DFT results

compound, space group, case, functional, result, observed
orthorhombic antiperovskite Sr3SiO, -, +2.25% shear deformation between [010] and [001], PBEsol0, "computed direct gap E_g,dir 1.337 eV", "Sr3SiO (Pnma): optical gap = 0.84 eV (from a Tauc plot for a direct gap, at room temperature, by diffuse reflectance, on a pressed powder)"
Sr2IrCd2, "C2/m, monoclinic", -, PBEsol, enthalpy of formation -0.22 eV per atom, -